Simulation summary

* Zr2N2O in Cc, monoclinic: PBE density ρ 5.755 g/cm³, average nearest-neighbor distance ⟨d_NN⟩ 2.068 angstrom, a 9.480 angstrom, lattice parameter b 5.597 angstrom, c-axis lattice parameter 5.897 angstrom, conventional unit-cell parameter β 123.4 degrees
* AgAsBr4 in C2/m, monoclinic: PBE+D3(BJ) density ρ 4.960 g/cm³, average nearest-neighbor distance ⟨d_NN⟩ 2.696 angstrom, a 12.48 angstrom, lattice parameter b 3.860 angstrom, c-axis lattice parameter 7.090 angstrom, conventional unit-cell parameter β 99.98 degrees
* BaVO2S in P4/mmm, tetragonal: PBEsol density ρ 5.593 g/cm³, average nearest-neighbor distance ⟨d_NN⟩ 2.242 angstrom, a 4.040 angstrom, c-axis lattice parameter 4.591 angstrom, avg. NN distance at the V site (4 neighbors) 2.020 angstrom
* MgSc2Al in Fm-3m, cubic: PBEsol density ρ 2.889 g/cm³, average nearest-neighbor distance ⟨d_NN⟩ 2.976 angstrom, a 6.873 angstrom, avg. NN distance at the Sc site (8 neighbors) 2.976 angstrom
* double perovskite MgPb2TeO6 in Fm-3m, cubic, (001) plane strained biaxially by +1%: PBE density ρ 8.265 g/cm³, average nearest-neighbor distance ⟨d_NN⟩ 2.142 angstrom, shortest Pb nearest-neighbour distance 2.858 angstrom, largest Pb–ligand distance in the first coordination shell 2.884 angstrom, out-of-plane strain normal to (001) -0.835 %
* TaSnMo2Se8 in P-6m2, hexagonal: PBE+D3(BJ) density ρ 7.265 g/cm³, average nearest-neighbor distance ⟨d_NN⟩ 2.607 angstrom, a 3.397 angstrom, c-axis lattice parameter 25.68 angstrom, avg. NN distance at the Sn site (6 neighbors) 2.732 angstrom
* ScGa2AlN4 in Pm, monoclinic: PBE density ρ 4.566 g/cm³, average nearest-neighbor distance ⟨d_NN⟩ 1.948 angstrom, a 5.195 angstrom, lattice parameter b 3.268 angstrom, c-axis lattice parameter 5.728 angstrom, conventional unit-cell parameter β 90.33 degrees
* IrBi2 in P21/c, monoclinic: PBEsol density ρ 13.81 g/cm³, average nearest-neighbor distance ⟨d_NN⟩ 2.709 angstrom, a 6.888 angstrom, lattice parameter b 6.805 angstrom, c-axis lattice parameter 6.978 angstrom, conventional unit-cell parameter β 116.2 degrees; vs measured: a = 6.901, b = 6.788, c = 6.962 Å (powder, cell quoted from ICSD 424397, on the paper's own axes)
* Al4PSb3 in Cmmm, orthorhombic: r2SCAN density ρ 5.146 g/cm³, average nearest-neighbor distance ⟨d_NN⟩ 2.788 angstrom, a 7.021 angstrom, lattice parameter b 14.24 angstrom, c-axis lattice parameter 3.253 angstrom, avg. NN distance at the P site (8 neighbors) 2.619 angstrom
* InBNSb in P3m1, trigonal: rev-vdW-DF2 density ρ 6.462 g/cm³, average nearest-neighbor distance ⟨d_NN⟩ 2.160 angstrom, a 3.111 angstrom, c-axis lattice parameter 16.03 angstrom, avg. NN distance at the Sb site (3 neighbors) 2.269 angstrom
* HfVO4 in I-4m2: PBE density ρ 6.450 g/cm³, average nearest-neighbor distance ⟨d_NN⟩ 1.969 angstrom, a 3.874 angstrom, c-axis lattice parameter 10.06 angstrom, avg. NN distance at the Hf site (6 neighbors) 2.069 angstrom
* Na3AsTe4 in I-42m, tetragonal, at 3 gigapascals: LDA density ρ 5.392 g/cm³, average nearest-neighbor distance ⟨d_NN⟩ 2.770 angstrom, average distance from the Te site to its first coordination shell 2.602 angstrom
* NbWO5 in Pmc21, orthorhombic: PBEsol density ρ 4.845 g/cm³, average nearest-neighbor distance ⟨d_NN⟩ 1.833 angstrom, a 3.604 angstrom, lattice parameter b 11.95 angstrom, c-axis lattice parameter 5.680 angstrom, avg. NN distance at the Nb site (4 neighbors) 1.901 angstrom
* zirconium silicate in P-4m2, tetragonal, at 5 gigapascals: PBEsol density ρ 5.217 g/cm³; vs measured: ZrSiO4 (α, I41/amd) at ambient pressure: density 4.7 g/cm³
* In3N2P in P3m1, trigonal: PBEsol density ρ 6.110 g/cm³, average nearest-neighbor distance ⟨d_NN⟩ 2.238 angstrom, a 3.710 angstrom, c-axis lattice parameter 18.40 angstrom
* PbSrZr2O6 in Amm2, orthorhombic: PBEsol density ρ 6.641 g/cm³, average nearest-neighbor distance ⟨d_NN⟩ 2.124 angstrom, a 8.257 angstrom, lattice parameter b 5.839 angstrom, c-axis lattice parameter 5.946 angstrom, avg. NN distance at the Pb site (12 neighbors) 2.976 angstrom
* Al8Te2Se3S3 in P3m1, trigonal: PBE+D3(BJ) density ρ 3.372 g/cm³, average nearest-neighbor distance ⟨d_NN⟩ 2.456 angstrom, a 3.749 angstrom, c-axis lattice parameter 32.53 angstrom, avg. NN distance at the Al site (4 neighbors) 2.486 angstrom
* CsLiNb2Se6 in R32, rhombohedral: PBEsol density ρ 5.457 g/cm³, average nearest-neighbor distance ⟨d_NN⟩ 2.622 angstrom, a 6.998 angstrom, c-axis lattice parameter 17.21 angstrom, avg. NN distance at the Se site (2 neighbors) 2.557 angstrom
* Zn3Al2O6 in R3m: PBEsol density ρ 4.970 g/cm³, average nearest-neighbor distance ⟨d_NN⟩ 1.924 angstrom, a 3.110 angstrom, c-axis lattice parameter 41.42 angstrom, average distance from the Al site to its first coordination shell 1.936 angstrom
* antiperovskite Ti3InC: PBEsol density ρ 6.061 g/cm³, average nearest-neighbor distance ⟨d_NN⟩ 2.274 angstrom, a 4.200 angstrom, avg. NN distance at the Ti site (2 neighbors) 2.100 angstrom; vs measured: a = 4.199 Å (perovskite)
* InGaTe2 in P-6m2, hexagonal: PBE+D3(BJ) density ρ 5.647 g/cm³, average nearest-neighbor distance ⟨d_NN⟩ 2.694 angstrom, a 4.200 angstrom, c-axis lattice parameter 16.93 angstrom, avg. NN distance at the Te site (3 neighbors) 2.774 angstrom
* Mo2IrCo in P3m1, trigonal: r2SCAN density ρ 12.87 g/cm³, average nearest-neighbor distance ⟨d_NN⟩ 2.635 angstrom, a 2.729 angstrom, c-axis lattice parameter 8.862 angstrom, avg. NN distance at the Ir site (12 neighbors) 2.698 angstrom
* ZrS2 in P-3m1: PBE+D3(BJ) density ρ 3.947 g/cm³, average nearest-neighbor distance ⟨d_NN⟩ 2.557 angstrom, a 3.633 angstrom, c-axis lattice parameter 5.717 angstrom, avg. NN distance at the Zr site (6 neighbors) 2.557 angstrom; vs measured: density 3.82 g/cm³ (hexagonal, 298 K), a = 3.66, c = 5.825 Å (hexagonal)
* Cs2BaSnBr2Cl4 in I4/mmm, tetragonal: r2SCAN density ρ 3.367 g/cm³, average nearest-neighbor distance ⟨d_NN⟩ 3.102 angstrom, a 8.161 angstrom, c-axis lattice parameter 12.19 angstrom, avg. NN distance at the Ba site (6 neighbors) 3.033 angstrom